Computed values

## CuAgInSn in P3m1, No. 156, (10-10)-plane biaxial strain: +3%
DFT (LDA) results
mean atomic volume: 20.7 Å³ per atom

## ordered PbGe0.5Sn0.5 in P3m1, No. 156
SevenNet-l3i5 (machine-learned potential) results
mean atomic volume: 35.0 Å³ per atom

## La2GaScO6 in P4/mmm, at 10 GPa
DFT-PBE results
mean atomic volume: 12.2 Å³ per atom

## Ba3SrNb2O9 in P6_3/mmc, No. 194, (0001)-plane biaxial strain: -1.5%
DFT-PBE results
mean atomic volume: 16.7 Å³ per atom
measured: unstrained Ba3SrNb2O9 (P63/mmc): volume = 16.33 Å³/atom (diffraction)

## PtNiSi2 in Pmn2_1, No. 31
DFT-PBEsol results
mean atomic volume: 13.4 Å³ per atom

## TaNbN in P4/nmm, No. 129, [110] axis strained uniaxially by +0.8%
SevenNet-0 (machine-learned potential) results
mean atomic volume: 13.4 Å³ per atom

## Dion–Jacobson rubidium calcium niobate
DFT-PBE results
mean atomic volume: 14.8 Å³ per atom
measured: volume = 13.88 Å³/atom (298 K, diffraction)

## Cs2HgF4 in I4/mmm, No. 139, under an applied pressure of 2 GPa
MACE-MPA-0 (machine-learned potential) results
mean atomic volume: 22.2 Å³ per atom